{"compound": "Sr2ZrRuO6", "space_group": "I4/m", "method": "MACE-MPA-0 (machine-learned potential)", "volume [Å³/atom]": 13}
{"compound": "Na2SrTa2Te7", "space_group": "I4/mmm", "method": "SevenNet-l3i5 (machine-learned potential)", "formation energy [eV/atom]": -0.5}
{"compound": "ordered Si0.5Ge2.5N4", "space_group": "R-3m", "system": "+6.75% shear strain between [11-20] and [1-100]", "method": "DFT (PBEsol)", "energy relative to the unstrained cell [meV/atom]": 27.44, "shear stress [GPa]": 13.30}
{"compound": "TiO (titanium monoxide)", "space_group": "Fm-3m", "method": "DFT (PBE)", "density of states within about 0.2 eV of the Fermi level [states/eV per atom]": 0.649, "mean Fermi velocity [10⁵ m/s]": 5.555}
{"compound": "LaTiO3", "space_group": "P3m1", "system": "on the lattice of LaLuO3", "method": "DFT (PBE)", "magnetic moment [μB/atom]": 0.2, "experimental value": "unstrained LaTiO3 (phase not stated): saturation moment per atom = 0.0014 μB (polycrystal, 4.2 K, weak ferromagnet, approximate value)"}
{"compound": "LaAgO3", "space_group": "P63cm", "method": "DFT (PBE)", "volume [Å³/atom]": 16}
{"compound": "β-silicon nitride", "space_group": "P63/m", "system": "started as P63/m", "method": "SCAN", "calculated smallest direct gap [eV]": 5.166, "experimental value": "Si3N4 (Fd-3m): band gap = 4.85 eV (powder, soft X-ray emission and absorption)"}
{"compound": "NiPt", "space_group": "R-3m", "method": "DFT (PBEsol)", "remark": "doubtful: it includes the strain energy of another functional's geometry", "formation energy [eV/atom]": 0.0, "experimental value": "NiPt (P4/mmm): formation enthalpy = -19 kJ/mol, or -0.096 eV/atom (298 K, calorimetry)"}